DFT results

With PBE0-D3(BJ)//ωB97X-D3(BJ), we obtain for the gas-phase ion-pair formation e⁻ + Ru(EtCp)Me → RuMe⁺ + EtCp⁻ + e⁻ (remark: not checked against measurements; a ground state's spin is unsure) a 0 K thermochemical limit for the reaction of 9.60 eV. With PBEsol, we obtain for (La, H) co-doped rutile TiO2 (1 Ti-site La and 1 interstitial H in 8 f.u.) (lowest-energy configuration in the search, zero-stress geometry, symmetry P1, a ≤ b along the parent rutile axes) (remark: the same calculation in r2SCAN+rVV10 missed its lab check; the rutile cell is partly reconstructed; undoped rutile TiO2 comes out much too soft) a soft-mode frequency ωs in the a direction of 216 1/cm, a b-axis soft-mode frequency of 216 1/cm, a soft-mode frequency along the c axis of 204 1/cm, a relative weight of the soft mode in the phonon part of the permittivity (E ∥ a) of 0.15, a relative contribution of the soft mode to the lattice dielectric constant along b of 0.12 and a soft-mode fraction of the ionic dielectric tensor component ε_ion,cc of 0.29. Calculations on the reaction cyclo[C(CCH2)CCCHCH]* → CH2CC(C)CHCHC* on Ni/Si-terminated NiSi(111) with optB88-vdW//rev-vdW-DF2 (remark: the same calculation in rev-vdW-DF2 missed its lab check; the surface itself rearranges; the barrier may be too low, as DFT didn't follow the whole path; a much lower path may exist) yield an ETS − EIS, with the adsorbed reactant as initial state of 2.03 eV. Calculations on an O atom (in C2HF3O2; bonded to C, and to Si of the surface) of reacted CF3COOH (inserted into a surface Si-Si bond) on Si(100)-(2×1), with one H on each dimer atom (coverage 0.85 per nm²) with r2SCAN ΔSCF on r2SCAN+rVV10 geometries (remark: other products may be lower) yield an EB(O 1s) (adsorbate-free surface E_vac = 0, calibrated to one experimental line) of 536.78 eV. Calculations on the reaction N-H* + B2H6 → N-B2H5* + H2 on amorphous Si3N4 with 4.3 NH2 and 4.3 NH per nm² (1.16 nm² cell, gas at 10 Pa) with transition-state theory on HSE06-D3(BJ)//r2SCAN+rVV10 (remark: r2SCAN+rVV10 missed its lab check on sticking probabilities; a higher saddle may lie on the way; its edge-sharing tetrahedra may be unusually reactive; one patch of a glass that a learned potential made; other bonds change too; the saddle may be that of another motion; the slab has a lower form; with estimated vibrations) yield a log10 of the net turnover frequency in s⁻¹ at 150 °C, neglecting competing reactions of -17.8, a log10 of the net turnover frequency in s⁻¹ at 250 °C, neglecting competing reactions of -14.2, a log10 of the net turnover frequency in s⁻¹ at 350 °C, neglecting competing reactions of -11.7 and a log10 of the net turnover frequency in s⁻¹ at 450 °C, neglecting competing reactions of -9.9. With r2SCAN-D4//ωB97X-D3(BJ), we obtain for the gas-phase ligand exchange Ta((CH3)3CN)(N(CH3)2)3 + AlH3 → TaH((CH3)3CN)(N(CH3)2)2 + AlH2(N(CH3)2) (remark: not checked against measurements) a H(products) − H(reactants) at 298 K of -9.3 kJ/mol. With r²SCAN, we obtain for an O atom (bonded to 1 In, 1 Ga and 2 Zn; 2.72 Å from the defect) at interstitial H (charge -1; as H on metal; nearest metals In at 1.9 Å, In at 2.0 Å, Ga at 2.7 Å, Ga at 2.8 Å and Zn at 3.0 Å) in amorphous InGaZnO4 (cooled at 3 K/ps) (remark: not checked against measurements; a learned potential made the glass; usually not the lowest form at this charge; without the cell's charged background, about 0.2 eV higher per unit of positive charge; with the core hole its sign may differ) an initial-state O 1s core-level binding energy shift relative to the O average in the defect-free film of -0.21 eV and a ΔEB(O 1s, initial state) with respect to the same site in the defect-free cell of -0.09 eV. Calculations on an O vacancy with added S near the interface of amorphous SiO2 on amorphous InGaZnO4 (model 2) (1.3 Å into the amorphous InGaZnO4 from interface 2) with HISS (remark: one site in one model; a metastable level in HSE06; the glass itself may hold the carrier; includes a wider rearrangement of the stack; its depth differs with its charge; the same calculation in HSE06 missed its lab check) yield a (+2/+1) charge transition level above the VBM of amorphous InGaZnO4 of 3.55 eV. Calculations on Nb7P4 in C2/m with rev-vdW-DF2 yield a V/N of 15.7 Å3/atom. Experiment gives it a volume of 15.65 Å³/atom (diffraction). With harmonic transition-state theory on r2SCAN+rVV10//rev-vdW-DF2, we obtain for Al(CH3)3(ads) → Al(CH3)2(ads) + CH3(ads) on θ-CuAl2(001) (Al-terminated, Cl precoverage 8.2 nm⁻²) (A = 1.46 nm²) (remark: the same calculation in rev-vdW-DF2 missed its lab check on clean surfaces' barriers; the surface itself rearranges; the layer rearranges into a higher form than its reference, and a lower one may exist; any barrier to entering the layer is left out; may be too fast, as any rise to the separated fragments isn't counted) a log10 of the reactive sticking coefficient at 300 °C, neglecting site blocking by the layer of -6.6. With r2SCAN + spin-orbit coupling + Boltzmann transport with a constant mean free path, we obtain for ZrAs in Fm-3m (crystal structure from r2SCAN) (remark: the same calculation in r2SCAN missed its lab check; the lattice has imaginary phonons at 295 K in one or more functionals) an ordinary low-field Hall coefficient RH at 295 K (negative for electrons) of -1.96 ×10⁻¹⁰ m³/C. Calculations on the gas-phase reaction WI6 + H2O → WI5(OH) + HI with ωB97M(2)//PBE0-D3(BJ) (remark: not checked against measurements) yield a molar enthalpy of reaction, Δ_rH_m, at 298 K of -1.1 kJ/mol. Calculations on Ga-for-Se substitution in a freestanding monolayer of GaSe with dielectric-dependent range-separated hybrid r2SCAN (remark: such values missed their lab check) yield a donor level (+1/0) above Ev of 1.01 eV, a donor level (+1/0) below Ec of 2.72 eV, a position of the +1/0 defect transition level relative to E_vac of -5.78 eV, an acceptor level (0/-1) above Ev of 1.92 eV, an acceptor level (0/-1) below Ec of 1.82 eV and a position of the 0/-1 defect transition level relative to E_vac of -4.87 eV. With r2SCAN+rVV10, we obtain for fluorine adatom on the clean GaN (10-10) surface (coverage of 1.01 nm⁻²) a net Bader charge of the adsorbate of -0.75 e, a ΔE_vac on adsorption of 0.61 eV and an unsigned net spin moment of the adsorbate by Hirshfeld population analysis of 0.01 μ_B. With RPBE, we obtain for the Σ5 (310)[001] symmetric tilt coincidence-site-lattice boundary in CsCl-type NiAl with Zn occupying the Al site (A = 0.78 nm² per solute) (remark: not checked against measurements) a Rice-Wang strengthening energy per solute atom (positive = strengthening, negative = embrittling), solute left at its as-cleaved site of 0.10 eV. With r2SCAN+rVV10, we obtain for an m-Hf0.5Zr0.5O2 (011) slab in vacuum (P21/c, 8 cation layers) (cations ordered in alternating Hf and Zr planes, 4 H2O per surface, in-plane cell area 38 Å²) (remark: not checked against measurements; some molecules are loosely bound and turn easily; sensitive to the arrangement of H; the k-mesh can miss a band edge) an ionisation potential referenced to the higher of the two faces' vacuum levels of 5.34 eV, an ionisation energy on the lower-vacuum-level side of 5.28 eV, a χ (face with higher E_vac) of 0.99 eV, an electron affinity relative to the lower of the film's two vacuum levels of 0.94 eV and a calculated bandgap (counting any surface states) of 4.34 eV. Calculations on a Si atom (bonded to 1 H at 1.49 Å, 2 O at 1.62 to 1.64 Å and 1 Si at 2.48 Å; bonded to the added H; 0.1 Å into the Si from the interface) at interstitial H (charge 0; spin moment 1 μB; 0.4 Å into the Si from the interface) in a stack of Si4O5N2 on (001) silicon with HSE06 (remark: one small model of the interface) yield a q_Si (IAO, ground state) of 1.19 e. Calculations on AlCl3 adsorbed on Cu(100), with half a layer of Cl in fourfold hollows (c(2×2)) (associative (non-dissociative) adsorption at 0.99 nm⁻²) with vdW-DF2 (remark: may include a relaxation of the slab itself) yield a minimum Al-Cl distance between adsorbate Al and surface Cl of 2.52 Å. Calculations on the reaction O-H* + Ru(EtCp)(dmpd) → O-Ru(EtCp)* + Hdmpd (first ligand exchange; dmpd = 2,4-dimethylpentadienyl) on hydroxylated α-cristobalite SiO2(101) with 4.9 single silanols per nm² (surface supercell of 1.63 nm²) with transition-state theory on rev-vdW-DF2//r2SCAN+rVV10 (remark: r2SCAN+rVV10 missed its lab check on barriers; the products lie above the transition state) yield a log10 k (s⁻¹) for barrier crossing from the adsorbed state, 100 °C of -1.4, a log10 k (s⁻¹) for barrier crossing from the adsorbed state, 200 °C of 1.7, a log10 k (s⁻¹) for barrier crossing from the adsorbed state, 300 °C of 3.7 and a log10 k (s⁻¹) for barrier crossing from the adsorbed state, 400 °C of 5.1. Calculations on the reaction HfCl4 → HfCl3* + Cl* on bare W(110) slab (1.13 nm² surface unit cell, gas-phase pressure of 10 Pa) with transition-state theory on optB88-vdW//r2SCAN+rVV10 (remark: r2SCAN+rVV10 missed its lab check on sticking probabilities; other bonds change too) yield a log10 kr (reverse reaction, kr in s⁻¹) at 250 °C of 12.3. With harmonic transition-state theory on optB88-vdW//rev-vdW-DF2, we obtain for H abstraction from adsorbed 1,3-CHD by the Co(0001) surface to form cyclo[CH2CHCHCHCHCH]* and H* (chd: 1,3-cyclohexadiene) (remark: the same calculation in rev-vdW-DF2 missed its lab check on barriers) a log10(kf/s⁻¹) at 200 °C of 11.8, a log10(kf/s⁻¹) at 300 °C of 12.0, a log10(kf/s⁻¹) at 400 °C of 12.2, a log₁₀(k_−1/s⁻¹), reverse step, per site with θ = 1 for each reacting adsorbate, T = 300 °C of 6.9 and a log10 γ at 300 °C, γ = reaction probability per gas-surface collision of 0.0. Calculations on S substituting for one Rh atom 2.2 Å beneath the stepped Rh(211) surface (relaxed S position: off-site) with rev-vdW-DF2 (remark: metastable, as the impurity lies over 1 eV lower away from the site) yield a height of the sulfur atom over the uppermost atoms of the pristine surface of -1.44 Å, an off-site displacement of S of 0.88 Å, a nearest S–Rh separation of 2.21 Å, an atoms-in-molecules (AIM) charge of sulfur of -0.18 e and a maximum displacement of the host atoms of 0.20 Å. With RPBE on rescaled rev-vdW-DF2 geometries, we obtain for B in place of one Mo atom 0.1 Å below the Mo/Si-terminated tetragonal MoSi2(110) surface (B relaxes off the site) (remark: the same calculation in rev-vdW-DF2 missed its lab check on pure metals) an E_form(B_Mo) with respect to BH3(g) − 3/2 H2(g) and solid Mo of 1.67 eV. Calculations on Ce-substituted Pca2₁ HfO2, 12.5% of cation sites (at zero stress, single quasirandom Hf28Ce4O64 supercell without domain walls, tensor axes: 1 long axis, 3 along P (P = 0 in fluorite)) with HSE06 (remark: not checked against measurements) yield a piezoelectric coefficient d33 of -2.0 pm/V, a piezoelectric coefficient d31 of -4.2 pm/V, a piezoelectric coefficient d32 of -1.3 pm/V, a piezoelectric coefficient d15 of -3.6 pm/V, a piezoelectric coefficient d24 of 5.9 pm/V and a thin-film piezoelectric coefficient d33,f along c, substrate-clamped of -3.59 pm/V.